First-principles data

## Rb₂SnH₆ in Fm3̄m, cubic
r2SCAN results
theoretical E_gap: 1.9 eV

## Si in I-42d
r2SCAN results
enthalpy of formation: 0.3 eV per atom

## Mg₅Ir₂Pt in P4/nmm, tetragonal
r2SCAN results
mass per unit volume: 8.90 g/cm3
E_coh: 4.04 eV per atom
DOS at the Fermi level: 0.263 per eV per atom

## Rb2KCrF6 in Fm-3m
r²SCAN+U results
enthalpy of formation: -3.1 eV per atom

## Be₁₁B₂C₅ in P3m1, trigonal
HSE06 results
theoretical E_gap: 1.2 eV

## KSnAs in P6₃mc, hexagonal
r2SCAN results
net spin moment: 0.0 μB per atom

## Ca₃Fe₅O₁₁ in Pm, monoclinic
r²SCAN+U results
mass per unit volume: 4.69 g/cm3
energy relative to competing phases: 46 meV/atom

## Mn₃C in I4̄2m, tetragonal
r2SCAN results
enthalpy of formation: 0.1 eV per atom
experiment: Mn3C (Pnma): formation enthalpy = -15.1 kJ/mol, or -0.0391 eV/atom (298 K)

## LaFeO₃ in Im3̄, cubic
r²SCAN+U results
mean atomic volume: 12 Å^3/atom
experiment: LaFeO3 (Pnma): volume = 12.10 Å³/atom (50 K, diffraction)

## YMn₃FeB in P6/mmm, hexagonal
r2SCAN results
theoretical E_gap: 0.0 eV

## stannite-type Cu₂ZnGeTe₄
HSEsol results
theoretical E_gap: 0.5 eV

## TlBiF₆ in R3̄m, rhombohedral
HSE06 results
theoretical E_gap: 4.0 eV